rhombohedral Bi4SeTe5 in R-3m, uniaxially strained by -1.6% along [1-100] by rVV10 (remark: without LO-TO splitting) -> top zone-centre optical mode 141 cm⁻¹
orthorhombic BeGePAs in I212121 by GGA-PBEsol (remark: without LO-TO splitting) -> top zone-centre optical mode 583 cm⁻¹
trigonal SiGe in P3m1 by HSE06 hybrid DFT (remark: without LO-TO splitting) -> top zone-centre optical mode 422 cm⁻¹ [experiment: Si0.5Ge0.5 (diamond-type random alloy, Fd-3m): highest zone-centre phonon 490 cm⁻¹ (film, 300 K, Raman scattering)]
tetragonal tantalum tetratelluride (TaTe4) in P4/mcc, +1.12% shear, axes [110] and [001] by GGA-PBEsol (remark: without LO-TO splitting) -> top zone-centre optical mode 182 cm⁻¹
AuCOBr in Pmn21, on the lattice of CuCOBr by r2SCAN+D3(BJ) (remark: without LO-TO splitting) -> top zone-centre optical mode 2130 cm⁻¹
hexagonal MgTi5 intermetallic in P-6m2, pressure: 10 GPa by MACE-MPA-0 (machine-learned potential) (remark: without LO-TO splitting) -> top zone-centre optical mode 270 cm⁻¹
tetragonal Ba4SSe3 in P4/mmm, cell parameters taken from Sr4SSe3 by HSE06 hybrid DFT (remark: without LO-TO splitting) -> top zone-centre optical mode 235 cm⁻¹
C5P4 in R3c by r2SCAN+D3(BJ) (remark: without LO-TO splitting) -> top zone-centre optical mode 1557 cm⁻¹
cubic Na3TeF in Pm-3m by GGA-PBEsol (remark: without LO-TO splitting) -> top zone-centre optical mode 238 cm⁻¹
InCuSb in F-43m by BEEF-vdW (remark: without LO-TO splitting) -> top zone-centre optical mode 112 cm⁻¹
monoclinic BiSb3S6 in Cm by PET-OMAD-S+D3(BJ) (machine-learned potential) (remark: without LO-TO splitting) -> top zone-centre optical mode 292 cm⁻¹
hexagonal aluminum diboride (AlB2) in P6/mmm, uniaxially strained by -1.2% along [11-20] by GGA-PBEsol (remark: without LO-TO splitting) -> top zone-centre optical mode 1018 cm⁻¹ [experiment: unstrained AlB2 (hexagonal AlB2-type, P6/mmm): highest zone-centre phonon 980 cm⁻¹ (Raman scattering)]
monoclinic barium titanium sulfide (BaTiS3) in C2/m, cell parameters taken from BaHfS3 by r2SCAN meta-GGA (remark: without LO-TO splitting) -> top zone-centre optical mode 363 cm⁻¹ [experiment: unstrained BaTiS3 (hexagonal room-temperature phase, P63cm): highest zone-centre phonon 385 cm⁻¹ (300 K, polarized Raman)]
ilmenite CoVO3 in R-3 by PET-OMat-S (machine-learned potential) (remark: without LO-TO splitting) -> top zone-centre optical mode 619 cm⁻¹
CrNi2Ag in P4/mmm, at 2.5 GPa by r2SCAN meta-GGA (remark: without LO-TO splitting) -> top zone-centre optical mode 310 cm⁻¹
tetragonal cobalt aluminum germanide (CoAlGe) in P4/nmm, +1% isotropic strain within the (110) plane by r2SCAN meta-GGA (remark: without LO-TO splitting) -> top zone-centre optical mode 355 cm⁻¹
orthorhombic scandium aluminum nitride (ScAl3N4) in Amm2, pressure: 5 GPa by GGA-PBEsol (remark: without LO-TO splitting) -> top zone-centre optical mode 739 cm⁻¹
PdIn in P6/mmm by GGA-PBEsol (remark: without LO-TO splitting) -> top zone-centre optical mode 232 cm⁻¹
Sc2FeRuIn2 in Amm2, +3.6% uniaxial strain along [100] by HSE06 hybrid DFT (remark: without LO-TO splitting) -> top zone-centre optical mode 290 cm⁻¹
tetragonal HfNbRuZn intermetallic in I4/mmm, +2.25% shear, axes [001] and [110] by r2SCAN meta-GGA (remark: without LO-TO splitting) -> top zone-centre optical mode 218 cm⁻¹
rhombohedral beryllium manganese selenide (BeMn3Se4) in R3m by PET-OMat-S (machine-learned potential) (remark: not the ground state; without LO-TO splitting) -> top zone-centre optical mode 492 cm⁻¹
SrCu2F6 in P-31m, on the lattice of SrNi2F6 by PET-OMat-S (machine-learned potential) (remark: without LO-TO splitting) -> top zone-centre optical mode 417 cm⁻¹
cubic vanadium ruthenium arsenide (VRuAs) in F-43m by r2SCAN meta-GGA (remark: without LO-TO splitting) -> top zone-centre optical mode 259 cm⁻¹
rhombohedral Na3WO3F3 in R3, uniaxial ε_[0001] = +2.4%, ε_⊥ = 0 by GGA-PBEsol (remark: without LO-TO splitting) -> top zone-centre optical mode 909 cm⁻¹